Calculated properties

| Formula | Symmetry | System | observed | Method | Volume [Å³/atom] |
|---|---|---|---|---|---|
| SrZn2Sb2 | P-3m1 | - | volume = 27.06 Å³/atom (diffraction) | PBE | 28.0 |
| rock-salt SrTe | - | - | - | SevenNet-l3i5+D3(BJ) (machine-learned potential) | 36.3 |
| AsIn2P | R-3m, No. 166 | - | - | vdW-DF | 24.5 |
| B2 HgLu | - | - | volume = 23.46 Å³/atom (diffraction) | SCAN | 22.9 |
| rock-salt CaSe | Fm-3m, No. 225 | -1% equibiaxial strain in (001) | - | PBE | 26.1 |
| Zr2NbCN2 | I4mm | - | - | PBEsol | 11.6 |
| Au | Fm-3m | - | volume = 16.88 Å³/atom (293 K, diffraction) | PBE | 18.2 |
| rock-salt LiCl | Fm-3m | - | volume = 17.00 Å³/atom (diffraction) | MACE-MPA-0 (machine-learned potential) | 17.4 |
| magnesium mercury sulfide (MgHgS2) | P-4m2, No. 115 | - | - | LDA | 23.2 |
| zinc-blende ZnS | F-43m | - | volume = 20.51 Å³/atom (diffraction) | PBE | 20.1 |
| zinc-blende GaSb | - | +1.5% equibiaxial strain in (110) | - | PBE+D3 | 30.0 |
| B11 AgZr | - | under an applied pressure of 6 GPa | AgZr (P4/nmm) at ambient pressure: volume = 19.85 Å³/atom (diffraction) | optB88-vdW | 19.2 |
| Pb2S2SeSn | I4/mmm, No. 139 | +1.5% equibiaxial strain in (001) | - | LDA | 25.5 |
| antifluorite Li2Te | - | - | volume = 22.93 Å³/atom (diffraction) | revPBE | 24.0 |
| BN | F-43m | +2% biaxial strain in the (001) plane | unstrained BN (F-43m): volume = 5.91 Å³/atom (diffraction) | BLYP | 6.3 |
| perovskite F3KMg | - | under an applied pressure of 9 GPa | F3KMg (Pm-3m) at ambient pressure: volume = 12.67 Å³/atom (diffraction) | PBEsol+D3(BJ) | 11.3 |
| cubic GaP | - | +1.2% equibiaxial strain in (001) | unstrained GaP (F-43m): volume = 20.24 Å³/atom (diffraction) | GFN1-xTB (tight binding) | 22.8 |
| hafnium titanium nitride (HfTiN2) | P4/mmm, No. 123 | SL with (m, n) = (1, 1) | - | PBE | 10.8 |
| fluorite-type H2La | - | -0.5% equibiaxial strain in (001) | unstrained H2La (Fm-3m): volume = 15.00 Å³/atom (diffraction) | r2SCAN | 15.1 |
| Se3TeZn4 | P-43m, No. 215 | - | - | Stillinger-Weber (force field) | 24.3 |
| hexagonal La2O3 | - | under an applied pressure of 2 GPa | La2O3 (Ia-3) at ambient pressure: volume = 18.62 Å³/atom (diffraction) | PBEsol | 15.7 |
| PtCuAl3 | P3m1 | - | - | PBEsol | 15.3 |
| AlAsBN | R3m, No. 160 | +1.6% equibiaxial strain in (10-10) | - | PET-OMAD-S (machine-learned potential) | 12.7 |
| Al2AsP | R3m, No. 160 | - | - | PET-OMAD-S (machine-learned potential) | 21.6 |
| AlBN2 | R3m, No. 160 | - | - | PET-OMAD-S (machine-learned potential) | 8.2 |
| intermetallic Nb3V | Fm-3m, No. 225 | - | - | PBEsol | 16.4 |
| rock-salt CdO | - | under an applied pressure of 6 GPa | CdO (Fm-3m) at ambient pressure: volume = 12.95 Å³/atom (diffraction) | r2SCAN | 12.7 |
| purple plague (Al2Au) | Fm-3m, No. 225 | - | volume = 18.00 Å³/atom (diffraction) | PBE | 18.5 |
| Cd2STe | P-4m2, No. 115 | - | - | SCAN | 29.8 |
| bcc Sn | Im-3m, No. 229 | - | Sn (I41/amd): volume = 27.05 Å³/atom (diffraction) | PBEsol | 26.0 |
| GaAlN2 | R-3m | - | - | PET-OMAD-S (machine-learned potential) | 8.9 |
| In | R-3m | - | In (I4/mmm): volume = 26.14 Å³/atom (diffraction) | r2SCAN | 32.7 |